DFT results

| crystal | symmetry | system | method | result | expt. |
|---|---|---|---|---|---|
| tetragonal Sn2SSe | P4/mmm | -0.8% axial strain in the [100] direction | DFT (PBE) | atomic volume 26.3 Å3/atom | - |
| rutile HfO2 | P42/mnm | (001) in-plane biaxial strain of +1.6%, no out-of-plane cell relaxation | DFT (PBEsol) | calculated minimum direct band gap 3.778 eV | unstrained HfO2 (monoclinic, P21/c): smallest direct gap 5.61 eV (powder, 300 K, diffuse reflectance) |
| ThCr2Si2-type LaCo2P2 | - | (110) in-plane biaxial strain of +3%, no out-of-plane cell relaxation | DFT (PBEsol) | average nearest-neighbour interatomic distance 2.395 Å; shortest P nearest-neighbour distance 2.211 Å; first-shell P bond distance (max.) 2.211 Å | - |
| rhombohedral GaAl6P7 | R3m | +1% axial strain in the [1-100] direction | MACE-MPA-0+D3(BJ) (machine-learned potential) | atomic volume 20.2 Å3/atom | - |